Simulation summary

Compound, Symmetry, Case, Theory, Remark, Volume [Å³/atom], experiment
RuNi2Ag, R-3m, -, HSE06, -, 13.0, -
Ru2TaTi, Cmcm, -, r2SCAN, -, 15.1, -
Cd4SSe2Te, Cmmm, -, r2SCAN, -, 23.5, -
In3SbSe2, I4/mmm, -, MACE-MPA-0 (machine-learned potential), -, 26.8, -
MoNi3Ru3Ti, P4mm, -, LDA, -, 12.4, -
AlAs2BaO8, P-3m1, -, r2SCAN+D4, -, 14.6, -
SeV, P63/mmc, -0.8% isotropic strain within the (0001) plane, HSE06, not the ground state, 19.2, unstrained SeV (P63/mmc): volume = 16.59 Å³/atom (diffraction)
Ag8HfMg2Ti, Immm, -, GAM, -, 18.9, -